Simulation summary

Measurements on InN (wurtzite, P63mc) find a density of 6810 kg/m³ (300 K). With PBEsol, we obtain for B1 indium mononitride a theoretical density of 8.510 g/cm3, a mean nearest-neighbour (NN) spacing of 2.325 Å, a lattice parameter a of 4.650 Å and a mean distance d_avg of the 6 nearest atoms from the In site of 2.325 Å.

Calculations on hexagonal WSSe (P-6m2) with PBE+D3(BJ) yield a theoretical density of 8.783 g/cm3, a mean nearest-neighbour (NN) spacing of 2.462 Å, a lattice parameter a of 3.214 Å, a lattice constant c of 24.93 Å and a mean distance d_avg of the 6 nearest atoms from the W site of 2.471 Å.

With PBE, we obtain for orthorhombic Ca3BeF8 (Cmmm) a theoretical density of 3.023 g/cm3, a mean nearest-neighbour (NN) spacing of 2.065 Å, a lattice parameter a of 6.872 Å, a unit cell dimension b of 10.62 Å, a lattice constant c of 4.234 Å and a mean distance d_avg of the 8 nearest atoms from the Be site of 2.150 Å.

With PBEsol, we obtain for A15 Nb3Au (ε_[110] = +3%, uniaxial) a theoretical density of 11.34 g/cm3, a mean nearest-neighbour (NN) spacing of 2.663 Å, a smallest first-neighbour distance of niobium of 2.576 Å, a maximum first-shell bond length around niobium of 3.257 Å and a mean ε_trans of -1.063 %.

Calculations on trigonal BSc2N3 (P3m1) with PBEsol yield a theoretical density of 3.433 g/cm3, a mean nearest-neighbour (NN) spacing of 1.827 Å, a lattice parameter a of 3.178 Å, a lattice constant c of 7.895 Å and a mean distance d_avg of the 4 nearest atoms from the Sc site of 2.039 Å.

Calculations on tetragonal Sr2ZrSnO6 (P4/mmm) with PBE yield a theoretical density of 5.614 g/cm3, a mean nearest-neighbour (NN) spacing of 2.231 Å, a lattice parameter a of 4.156 Å, a lattice constant c of 8.243 Å and a mean distance d_avg of the 6 nearest atoms from the Sn site of 2.065 Å.

Calculations on monoclinic AlGa3O6 (Cm) with PBE yield a theoretical density of 5.162 g/cm3, a mean nearest-neighbour (NN) spacing of 1.852 Å, a lattice parameter a of 12.37 Å, a unit cell dimension b of 3.053 Å, a lattice constant c of 5.821 Å and a β (conventional cell) of 103.5 degrees.

Calculations on monoclinic Ge2Ga2Te5 (Cm) with PBE yield a theoretical density of 5.899 g/cm3, a mean nearest-neighbour (NN) spacing of 2.741 Å, a lattice parameter a of 13.23 Å, a unit cell dimension b of 5.922 Å, a lattice constant c of 9.101 Å and a β (conventional cell) of 133.2 degrees.

Experiment gives unstrained InAs (cubic, F-43m) a density of 5.667 g/cm³ (300 K). Calculations on zinc blende indium monoarsenide (F-43m) (under biaxial strain of -4.5% in the (001) plane) with PBEsol yield a theoretical density of 5.828 g/cm3, a mean nearest-neighbour (NN) spacing of 2.604 Å, a smallest first-neighbour distance of arsenic of 2.604 Å, a maximum first-shell bond length around arsenic of 2.604 Å and a relative change in the (001) interplanar spacing of 4.896 %.

Calculations on cubic CuAlCr4S8 (F-43m) (under biaxial strain of +0.75% in the (001) plane) with PBE yield a theoretical density of 3.697 g/cm3, a mean nearest-neighbour (NN) spacing of 2.326 Å, a smallest first-neighbour distance of sulfur of 2.303 Å, a maximum first-shell bond length around sulfur of 2.464 Å and a relative change in the (001) interplanar spacing of -0.715 %.

With PBE, we obtain for hexagonal Na2SeO (P-6m2) a theoretical density of 2.958 g/cm3, a mean nearest-neighbour (NN) spacing of 2.392 Å, a lattice parameter a of 4.303 Å, a lattice constant c of 9.870 Å and a mean distance d_avg of the 6 nearest atoms from the Na site of 2.786 Å.

In experiments on MgH2 (Pbcn), a = 4.521, b = 5.438, c = 4.934 Å (295 K, powder diffraction, on the paper's own axes). In experiments on MgH2 (β, rutile type, P42/mnm), the density is 1.42 g/cm³ (calculated from unit cell). Calculations on γ-magnesium dihydride with r2SCAN yield a theoretical density of 1.486 g/cm3, a mean nearest-neighbour (NN) spacing of 1.903 Å, a lattice parameter a of 4.463 Å, a unit cell dimension b of 5.388 Å, a lattice constant c of 4.891 Å and a minimum Mg–neighbor distance d_min of 1.903 Å.

With PBEsol, we obtain for cubic WRu2Al (Fm-3m) a theoretical density of 12.26 g/cm3, a mean nearest-neighbour (NN) spacing of 2.629 Å, a lattice parameter a of 6.071 Å and a mean distance d_avg of the 8 nearest atoms from the W site of 2.629 Å.

When NiFe (P4/mmm) is measured, a = 2.533, c = 3.582 Å (tetrataenite, tetraauricupride type, primitive tetragonal cell, Z=1). When NiFe (tetrataenite, P4/mmm) is measured, the density is 8.28 g/cm³. Calculations on L10 NiFe (optimized from a Cmmm geometry) with PBEsol yield a theoretical density of 8.848 g/cm3, a mean nearest-neighbour (NN) spacing of 2.466 Å, a lattice parameter a of 2.466 Å, a lattice constant c of 3.534 Å and a minimum Ni–neighbor distance d_min of 2.466 Å.

With PBE, we obtain for tetragonal Fe2PtPd (P4/mmm) (alternating spin-up and spin-down (100) planes) a theoretical density of 12.36 g/cm3 and a mean nearest-neighbour (NN) spacing of 2.676 Å.

With PBE, we obtain for cubic Sc3YN (Pm-3m) a theoretical density of 3.938 g/cm3, a mean nearest-neighbour (NN) spacing of 2.515 Å, a lattice parameter a of 4.646 Å and a mean distance d_avg of the 12 nearest atoms from the Y site of 3.285 Å.

Calculations on monoclinic KLaAl2As2 (Pm) with PBE yield a theoretical density of 3.295 g/cm3, a mean nearest-neighbour (NN) spacing of 2.777 Å, a lattice parameter a of 5.662 Å, a unit cell dimension b of 4.094 Å, a lattice constant c of 8.513 Å and a β (conventional cell) of 102.9 degrees.

Calculations on cubic AlVRe2 (F-43m) (ε_[001] = -1.5%, uniaxial) with PBEsol yield a theoretical density of 13.37 g/cm3, a mean nearest-neighbour (NN) spacing of 2.629 Å, a smallest first-neighbour distance of aluminum of 2.629 Å, a maximum first-shell bond length around aluminum of 2.629 Å and a mean ε_trans of 0.657 %.

Experimentally, YGe2 (P6/mmm) has a = 3.935, c = 4.139 Å (AlB2 type). With LDA, we obtain for hexagonal YGe2 (P6/mmm) a theoretical density of 6.363 g/cm3, a mean nearest-neighbour (NN) spacing of 2.700 Å, a lattice parameter a of 4.305 Å, a lattice constant c of 3.808 Å and a mean distance d_avg of the 12 nearest atoms from the Y site of 3.131 Å.

Calculations on monoclinic Co3NiGeSi3 (Pm) with r2SCAN yield a theoretical density of 6.835 g/cm3, a mean nearest-neighbour (NN) spacing of 2.271 Å, a lattice parameter a of 5.185 Å, a unit cell dimension b of 3.111 Å, a lattice constant c of 5.910 Å and a β (conventional cell) of 90.15 degrees.

In the lab, ZnS (phase not stated) shows a density of 4.04 g/cm³. Calculations on rock salt zinc monosulfide with PBEsol yield a theoretical density of 5.113 g/cm3, a mean nearest-neighbour (NN) spacing of 2.510 Å, a lattice parameter a of 5.021 Å and a minimum Zn–neighbor distance d_min of 2.510 Å.

Calculations on monoclinic CuAlW2O8 (P2) with PBEsol yield a theoretical density of 7.830 g/cm3, a mean nearest-neighbour (NN) spacing of 1.878 Å, a lattice parameter a of 4.546 Å, a unit cell dimension b of 5.571 Å, a lattice constant c of 4.909 Å and a β (conventional cell) of 90.46 degrees.

Measurements on GeS (amorphous) find a density of 3.31 g/cm³ (red-brown form, specific gravity). Calculations on hexagonal GeS (germanium(II) sulfide) (P6_3mc) with rev-vdW-DF2 yield a theoretical density of 3.894 g/cm3, a mean nearest-neighbour (NN) spacing of 2.476 Å, a lattice parameter a of 3.591 Å, a lattice constant c of 7.994 Å and a mean distance d_avg of the 6 nearest atoms from the Ge site of 2.918 Å.

Calculations on cubic GeSi7 (P-43m) (under biaxial strain of -2.25% in the (001) plane) with PBEsol yield a theoretical density of 2.828 g/cm3, a mean nearest-neighbour (NN) spacing of 2.338 Å, a smallest first-neighbour distance of germanium of 2.366 Å, a maximum first-shell bond length around germanium of 2.366 Å and a relative change in the (001) interplanar spacing of 1.768 %.

Calculations on BaCaZr2O6 (Imm2) with PBE yield a theoretical density of 5.298 g/cm3, a mean nearest-neighbour (NN) spacing of 2.191 Å, a lattice parameter a of 5.917 Å, a unit cell dimension b of 8.238 Å, a lattice constant c of 5.862 Å and a minimum Zr–neighbor distance d_min of 2.090 Å.

With PBEsol, we obtain for Sc2GaAlO6 (Cm) a theoretical density of 4.084 g/cm3, a mean nearest-neighbour (NN) spacing of 1.859 Å, a lattice parameter a of 12.70 Å, a unit cell dimension b of 3.140 Å, a lattice constant c of 5.892 Å and a β (conventional cell) of 102.0 degrees.

Calculations on monoclinic W3VS4Te4 (Pm) with r²SCAN+D3(BJ) yield a theoretical density of 7.795 g/cm3, a mean nearest-neighbour (NN) spacing of 2.502 Å, a lattice parameter a of 6.083 Å, a unit cell dimension b of 3.274 Å, a lattice constant c of 13.28 Å and a β (conventional cell) of 90.30 degrees.

Calculations on Sn4SeSTe2 (P2/m) with PBEsol yield a theoretical density of 6.265 g/cm3, a mean nearest-neighbour (NN) spacing of 2.976 Å, a lattice parameter a of 7.399 Å, a unit cell dimension b of 4.297 Å, a lattice constant c of 7.444 Å and a β (conventional cell) of 109.6 degrees.

In the lab, FeCO3 (R-3c) shows a density of 3.96 g/cm³ (calcite type) and a = 4.72, c = 15.46 Å (siderite, about 95% FeCO3). Calculations on siderite (iron(II) carbonate) with PBE yield a theoretical density of 3.876 g/cm3, a mean nearest-neighbour (NN) spacing of 1.469 Å, a lattice parameter a of 4.740 Å, a lattice constant c of 15.30 Å and a mean distance d_avg of the 6 nearest atoms from the Fe site of 2.157 Å.

With PBE, we obtain for trigonal Ga2NAs (P3m1) a theoretical density of 5.460 g/cm3, a mean nearest-neighbour (NN) spacing of 2.118 Å, a lattice parameter a of 3.625 Å, a lattice constant c of 6.102 Å and a mean distance d_avg of the 4 nearest atoms from the N site of 2.110 Å.

With LDA, we obtain for rhombohedral ScLaLuAlO6 (R3) a theoretical density of 7.037 g/cm3, a mean nearest-neighbour (NN) spacing of 1.989 Å, a lattice parameter a of 5.395 Å, a lattice constant c of 13.53 Å and a mean distance d_avg of the 6 nearest atoms from the Lu site of 2.255 Å.

With r2SCAN, we obtain for monoclinic Ag2SrSnS4 (C2/m) a theoretical density of 5.276 g/cm3, a mean nearest-neighbour (NN) spacing of 2.672 Å, a lattice parameter a of 12.50 Å, a unit cell dimension b of 3.943 Å, a lattice constant c of 7.153 Å and a β (conventional cell) of 100.7 degrees.